Calculated properties

r2SCAN+rVV10 gives Ba3TaP4 (space group Pnma) a field gradient Vzz (Ta) of 13.2 ×10²¹ V/m², a field gradient's asymmetry (Ta) of 0.61, a quadrupole coupling size (Ta) of 1008 MHz and a highest NQR line (Ta) of 208 MHz.
r2SCAN meta-GGA predicts that Ca2AgSbS4 (space group Fmm2) has a distance to the next valence band of 0.50 eV.
r2SCAN meta-GGA predicts that CuMgGeO4 (space group Imma) has an elastic constant (C11) of 275 GPa, an elastic constant (C12) of 66.8 GPa, an elastic constant (C13) of 144 GPa, an elastic constant (C22) of 350 GPa, an elastic constant (C23) of 128 GPa and an elastic constant (C33) of 229 GPa.
r2SCAN meta-GGA predicts that Cu2CoGa (space group P4/mmm) has a field gradient Vzz (Cu) of -3.94 ×10²¹ V/m², a field gradient's asymmetry (Cu) of 0.66, a quadrupole coupling size (Cu) of 20.9 MHz, a highest NQR line (Cu) of 11.2 MHz, a field gradient Vzz (Co) of -3.02 ×10²¹ V/m² and a field gradient's asymmetry (Co) of 0.00.
r2SCAN meta-GGA predicts that SrRh2Zn2 (space group I4/mmm) has an interband ε2 (3 eV) of 9.9 and an interband ε2 (5 eV) of 5.0.
HSE06 hybrid DFT gives C4H10N4S2 (space group P21/c) a calculated band gap of 5.7 eV.
r2SCAN meta-GGA predicts that MgPt2Al2 (space group Pmmn) has a plasma frequency of 5.78 eV, a rms Fermi velocity of 6.98 ×10⁵ m/s, a resistivity times mean free path of 11.3 ×10⁻¹⁶ Ω m², a lowest plasma frequency of 5.15 eV, a highest plasma frequency of 6.26 eV and a resistivity times mean free path along best axis of 9.64 ×10⁻¹⁶ Ω m².
r2SCAN meta-GGA gives Ba3YPd2O9 (space group P63/mmc) a nearest neighbours (Pd–O) of 1.95 Å, a nearest neighbours (Y–O) of 2.18 Å and a nearest neighbours (Ba–O) of 2.94 Å.
HSE06 hybrid DFT predicts that Cs4MnSb2Br12 (space group R-3m) has a sizes of the largest moments within atomic spheres (Mn) of 4.51 μB.
r2SCAN shifted to the HSE06 gap predicts that VN (space group I41md) has a refractive index at 589 nm (across c) of 3.61 and a refractive index at 589 nm (along c) of 4.78.
r2SCAN+rVV10 shifted to the HSE06 gap predicts that C7H8Cl3N4ORe (space group P-1) has a refractive index at 589 nm (at 33° from a) of 1.85, a refractive index at 589 nm (at 43° from c) of 1.92 and a refractive index at 589 nm (at 16° from b) of 1.98.
r2SCAN meta-GGA gives La2PuTaN5 (space group Cmc21) a site moments (Pu) of 3.63 μB.
HSE06 hybrid DFT predicts that Cs2LaPaS4 (space group P2/m) has a calculated band gap of 0.0 eV.
r2SCAN meta-GGA predicts that BaHfGeO5 (space group C2/c) has an electron effective mass of 0.48 m_e.
r2SCAN meta-GGA gives ScFe4B4 (space group P21/m) a field gradient Vzz (Sc) of 1.82 ×10²¹ V/m², a field gradient's asymmetry (Sc) of 0.90, a quadrupole coupling size (Sc) of 9.68 MHz and a highest NQR line (Sc) of 1.89 MHz.
r2SCAN+U gives MoF3 (molybdenum trifluoride) (space group Pm-3m) a volume of 17 Å³/atom. When it is measured, the volume is 14.81 Å³/atom (diffraction).